spinel manganese ferrite [Fd-3m], transition: Curie by r2SCAN+U fit to orders, mean field -> mean-field Curie temperature by the fit to orders 716 K
monoclinic Mn2GeO5 [Cc] by r2SCAN+U+rVV10 -> calculated band gap 0.7 eV
tetragonal spinel Cu2GeO4 by r2SCAN meta-GGA -> formation energy -1.2 eV per atom
O3-NaVS2 by r2SCAN meta-GGA -> density 3.19 g/cm³, energy above competing phases -46 meV/atom, cohesive energy 4.24 eV/atom
Cs3SnF5 [Pm] by r2SCAN meta-GGA -> density 4.51 g/cm³, cohesive energy 3.83 eV/atom
Ti4H5 [I41/amd] by r2SCAN meta-GGA -> net magnetic moment 0.0 μB per atom
Cr2TaWO8 [Imm2] by r2SCAN meta-GGA -> largest atomic moment 2.41 μB, magnetisation 0.00 T, lead of parallel spins over the best other order -3 meV per magnetic atom
K2HgSe4 [I-42d] by HSE06 hybrid DFT -> calculated least direct gap 2.37 eV
hexagonal Gd2O2S [P-3m1] by GGA-PBE -> volume 17 Å³ per atom [lab value: volume = 17.12 Å³/atom (diffraction)]
Mg3Cu2Si [P-3m1] by r2SCAN meta-GGA -> formation energy 0.0 eV per atom
monoclinic Li4Ga3H12(BH4) [P2] by r2SCAN meta-GGA -> density 1.58 g/cm³, energy above competing phases 22 meV/atom, cohesive energy 2.63 eV/atom
Ni2In-type rubidium sulfide by r2SCAN meta-GGA -> volume 33 Å³ per atom [lab value: Rb2S (Fm-3m): volume = 37.31 Å³/atom (diffraction)]
KAlSe2 [I4/mcm] by r2SCAN meta-GGA -> electronic permittivity by r2SCAN 4.53
cubic calcium chromite [Fd-3m], double counting: following, kelvin: 600 by PBEsol+DMFT at 600 K -> magnetic ions' share of the states at the poorer edge of the gap by DMFT, taken as 0 if there is no gap or a wide band sets it 83 %, mean lasting moment of the Cr atoms by DMFT 2.9 μB
CsNO2 [P21] by r2SCAN+rVV10 -> formation energy -1.1 eV per atom [lab value: CsNO2 (cubic, Pm-3m): formation enthalpy = -369.4 kJ/mol (298 K)]
tetragonal CuCd2InSe4 [I-42m] by HSEsol -> calculated least direct gap 1.01 eV, density 5.77 g/cm³, energy above competing phases 7 meV/atom [lab value: CuCd2InSe4 (alloy, F-43m): band gap = 1.05 eV]
cubic ScCrF6 [Fm-3m] by r2SCAN meta-GGA -> formation energy -3.7 eV per atom
tetragonal VMn2Ru4Sn [P4/mmm] by r2SCAN meta-GGA -> density 9.98 g/cm³, energy above competing phases 6 meV/atom, cohesive energy 5.19 eV/atom, states at Fermi level 0.61 per eV per atom
double perovskite Sr2CaMoO6 by r2SCAN meta-GGA -> shear modulus 63 GPa, Young's modulus 162 GPa
hexagonal NaNbSe2 [P6_3/mmc] by r2SCAN meta-GGA -> mass that the first step gives off as Se 43.3 %
tetragonal HfWOs [P4mm] by r2SCAN meta-GGA -> density 18.30 g/cm³, energy above competing phases 183 meV/atom, cohesive energy 7.82 eV/atom, states at Fermi level 0.26 per eV per atom
tetragonal SrBe(CN2)2 [I-42d] by r2SCAN meta-GGA -> density 2.99 g/cm³, energy above competing phases -3 meV/atom, cohesive energy 5.79 eV/atom
orthorhombic sodium oxalate [Immm] by HSE06 hybrid DFT -> net magnetic moment 0.0 μB per atom
tetragonal BaLa2PtO5 [P4/mbm] by GGA-PBE -> net magnetic moment 0.0 μB per atom